r²SCAN+D3(BJ)-ATM predicts that the vanadium gallium nitride V₂GaN [R3̄m, rhombohedral] has an enthalpy of formation of -0.81 eV/atom.
PBEsol predicts that MgZn₄Se₂Te₃ [R3m, rhombohedral] (uniaxially strained by +2% along [11̄00]) has a wavenumber of the lowest-lying optical phonon at the Brillouin zone centre (negative if imaginary) of 25.89 cm⁻¹.
r²SCAN+rVV10 predicts that the Hf-Ta-Pd compound Hf₃TaPd₂ [P4mm, tetragonal] has an atomic volume of 18.6 Å^3/atom.
r2SCAN predicts that the yttrium copper silicide YCuSi [P4/nmm, tetragonal] has an intrinsic resistivity at 300 K of 35.4 uOhm cm.
r2SCAN predicts that the Zn-Ga compound Zn₃Ga [R3̄m, rhombohedral] has an enthalpy of formation of 0.06 eV/atom.
rev-vdW-DF2 predicts that the cesium indium bromide CsIn₃Br₄ [Cmmm, orthorhombic] (remark: doubtful) has a hole eff. mass (directional harmonic avg.) of 0.360 m_e.
PET-MAD-S 1.6 (machine-learned potential) gives the molybdenum zirconium tantalum silicide MoZrTa₂Si₂ [Fmm2, orthorhombic] a Voigt–Reuss–Hill shear modulus of 94.38 GPa, an E_Hill of 236.4 GPa, a VRH Poisson's ratio of 0.252, an isotropic aggregate VP of 5.267 km s⁻¹, a transverse elastic wave velocity in the polycrystal of 3.031 km s⁻¹ and a θD from elastic constants of 395.2 K.
LDA gives the yttrium gallium nitride Y₃GaN [Pm3̄m, cubic] an enthalpy of formation of -1.20 eV/atom.
OFR2 gives the Ag-Al compound AgAl₄ [R3̄m, rhombohedral] (uniaxially strained by +2% along [112̄0]) an atomic volume of 16.2 Å^3/atom.
LDA predicts that Ra₃Sr₃S₅O [Cm, monoclinic] (remark: doubtful) has an electron effective mass m* of 0.45 m_e.
PBEsol gives the Ti-Pt-Cu compound TiPtCu₂ [Cmcm, orthorhombic] a density of states within about 0.2 eV of the Fermi energy of 0.857 states/eV per atom, a Voigt–Reuss–Hill shear modulus of 57.92 GPa, an E_Hill of 157.6 GPa, a VRH Poisson's ratio of 0.360, an isotropic aggregate VP of 4.795 km s⁻¹ and a transverse elastic wave velocity in the polycrystal of 2.240 km s⁻¹.
OFR2 gives TiSe2 [P63mc] a theoretical Eg of 0.00 eV. When TiSe2 (P-3m1) is measured, the band gap is 0.07 eV.
PBEsol predicts that the lead tin arsenide PbSnAs₂ [I4̄2d, tetragonal] (constrained to the CdSnAs₂ lattice) has an average nearest-neighbor distance of 2.578 angstrom and an average distance from the Pb site to its 4 nearest neighbors of 2.743 angstrom.
r2SCAN gives the cadmium indium sulfide Cd₅In₂S₈ [I4̄m2, tetragonal] a hole eff. mass (directional harmonic avg.) of 0.537 m_e and a frequency of the highest optical mode at Γ in the computed cell of 320.3 cm⁻¹.
HSE06 predicts that Ga₂SbN₂As [P3m1, trigonal] has a density of states within about 0.2 eV of the Fermi energy of 0.118 states/eV per atom.
r2SCAN gives Hg₃ZnSe₂Te₂ [Amm2, orthorhombic] (remark: without LO-TO splitting) a top zone-centre optical mode of 167 cm⁻¹.
LDA predicts that Sb₄Te₄SeS [P2/m, monoclinic] has a wavenumber of the lowest-lying optical phonon at the Brillouin zone centre (negative if imaginary) of 47.24 cm⁻¹.
r2SCAN predicts that CaGa₂P₂O₇ [R32, rhombohedral] has a wavenumber of the lowest-lying optical phonon at the Brillouin zone centre (negative if imaginary) of 54.41 cm⁻¹.
r2SCAN gives 8H-silicon carbide a wavenumber of the lowest-lying optical phonon at the Brillouin zone centre (negative if imaginary) of 115.2 cm⁻¹, a lattice thermal conductivity (κxx + κyy + κzz)/3 at 300 K of 344.1 W m-1 K-1, a lattice thermal conductivity perpendicular to the c axis at 300 K of 387.9 W m-1 K-1, a c-axis lattice thermal conductivity at 300 K of 256.4 W m-1 K-1 and an average κL at 300 K (isotopically pure) of 389.9 W m-1 K-1. Experimentally, SiC (4H, P63mc) has a thermal conductivity of 4.9 W/(cm K) (very high purity, lightly n-type). Experimentally, SiC (6H, P63mc) has a thermal conductivity of 273 W/(m K) (single crystal, along c, 300 K, semi-insulating). Experimentally, SiC (hexagonal α, P63mc) has a thermal conductivity of 490 W/(m K) (single crystal, in the basal plane, 298 K).
optB88-vdW predicts that Ca₂Fe₂OS₂F₂ [I4/mmm, tetragonal] (remark: doubtful: it includes the strain energy of another functional's geometry) has an enthalpy of formation of -2.35 eV/atom.
r²SCAN+SOC gives Heusler ScCu2Ga [Fm-3m] a density of states within about 0.2 eV of the Fermi energy of 0.315 states/eV per atom and a mean carrier speed at the Fermi energy of 6.463 10⁵ m/s.
PBEsol predicts that the K-Rb-Mg-Bi compound K₃RbMg₄Bi₄ [I4mm, tetragonal] has an enthalpy of formation of -0.50 eV/atom.
r2SCAN gives the La-Pd-Zn-Pb compound LaPdZnPb₂ [I4̄m2, tetragonal] (remark: without LO-TO splitting) a top zone-centre optical mode of 154 cm⁻¹.
v2-sregTM predicts that Sc₆SiGeC₂ [Fm3̄m, cubic] has a density of states within about 0.2 eV of the Fermi energy of 0.470 states/eV per atom.
DD-r²SCANH predicts that the cesium cadmium phosphide CsCd₄P₃ [P4/mmm, tetragonal] has a theoretical minimum direct band gap of 1.175 eV.
MACE-MPA-0 (machine-learned potential) predicts that Ca2VO3 [C2/m] has an atomic volume of 12.7 Å^3/atom.
r2SCAN gives the zirconium titanium molybdenum nitride ZrTiMoN₃ [P312, trigonal] an intrinsic resistivity at 300 K of 66.5 uOhm cm.
PBEsol predicts that the Sc-Ti-In compound Sc₃TiIn₄ [I4/mmm, tetragonal] (remark: without LO-TO splitting) has a top zone-centre optical mode of 255 cm⁻¹.
PET-MAD-S 1.6 (machine-learned potential) predicts that the tin carbide Sn₇C [P4̄3m, cubic] (sheared by +1.5% between the [001] and [110] axes) has a wavenumber of the lowest-lying optical phonon at the Brillouin zone centre (negative if imaginary) of 49.70 cm⁻¹.
GFN1-xTB (tight binding) predicts that 2H-NbS2 [P63/mmc] (+1% uniaxial strain along [11-20]) (remark: doubtful: it relaxed to a cell whose proportions differ from the given one's by over 8%) has an atomic volume of 15.7 Å^3/atom.
optPBE-vdW gives Be5Ti [P6/mmm] a density of states within about 0.2 eV of the Fermi energy of 0.334 states/eV per atom, a Voigt–Reuss–Hill shear modulus of 127.0 GPa, an E_Hill of 283.9 GPa, an elastic stiffness c11 of 269.7 GPa, an elastic stiffness c12 of 64.79 GPa and an elastic stiffness c13 of 39.31 GPa.
PBEsol gives MgSiAsP [I212121] an enthalpy of formation of -0.35 eV/atom.